Calculated properties

ScGaAl2N4 (space group P-42m)
functional: PET-OMat-S (machine-learned potential)
second-order elastic constant C44: 103.3 GPa
VRH Poisson's ratio: 0.295
polycrystalline longitudinal elastic wave velocity vl: 8.313 km/s
vt (polycrystal): 4.480 km/s
Debye temperature from elastic constants: 652.0 K

Ge2Si3 (space group R-3m), (11-20) in-plane biaxial strain of +4.5%
functional: Tersoff (force field)
volume per atom: 22.4 A^3/atom

In3ScN4 (space group Cm), (001) in-plane biaxial strain of +1.6%
functional: DFT-PBE
remark: doubtful
orientationally averaged effective hole mass (harmonic average): 0.350 m_e

AlGaInP3 (space group P3m1)
functional: DFT-PBEsol
calculated direct gap Eg,dir: 1.057 eV

LuRbSe2 (space group R-3m), +3% strain along the [0001] axis, no transverse cell relaxation
functional: DFT-PBE
energy relative to the unstrained structure: 5.413 meV atom⁻¹
longitudinal stress in uniaxial tension (+) or compression (−): 1.921 GPa

14H-SiC (space group P3m1), -1.6% uniaxial strain along [11-20]
functional: Tersoff (force field)
volume per atom: 10.0 A^3/atom
experiment: unstrained SiC (P3m1): volume = 10.35 Å³/atom (diffraction)

ZrHf2S6 (space group C2/m), (001) in-plane biaxial strain of -3%
functional: PBE+D3(BJ)
remark: without LO-TO splitting
ω_max(Γ): 341 cm⁻¹

TiSi2O6 (space group C2), uniaxial [010] strain of -1.2%
functional: DFT-PBE
calculated E_gap: 4.12 eV

CoPdGeSi (space group Pmn2_1)
functional: DFT-PBE
density of electronic states g(E) within roughly 0.2 eV on either side of the Fermi level: 0.383 states/eV per atom

sodium yttrium tetrafluoride (NaYF4) (space group R-3m)
functional: HSE06@PBE
calculated E_gap: 8.83 eV

TiNiSb (space group F-43m)
functional: DFT-PBEsol
a: 5.873 Å
D_calc: 7.488 g/cm^3
mean distance to the closest neighbouring atom: 2.543 Å
experiment: a = 5.878 Å (diffraction)

In4AlP2Sb3 (space group Imm2), -1% biaxial strain in the (001) plane
functional: PBE0
calculated direct gap Eg,dir: 1.197 eV

GaCuSi (space group F-43m)
functional: DFT-PBE
volume per atom: 16.4 A^3/atom

GaScO3 (space group Cm)
functional: DFT-r2SCAN
remark: doubtful: it includes the strain energy of another functional's geometry
E_f: -2.88 eV/atom

Ti3HfO8 (space group C222)
functional: DFT (LDA)
calculated E_gap: 2.16 eV

YLa (space group P-6m2), P = 8 GPa
functional: DFT-PBE
lowest zone-center optical phonon frequency (negative if imaginary): 49.00 cm⁻¹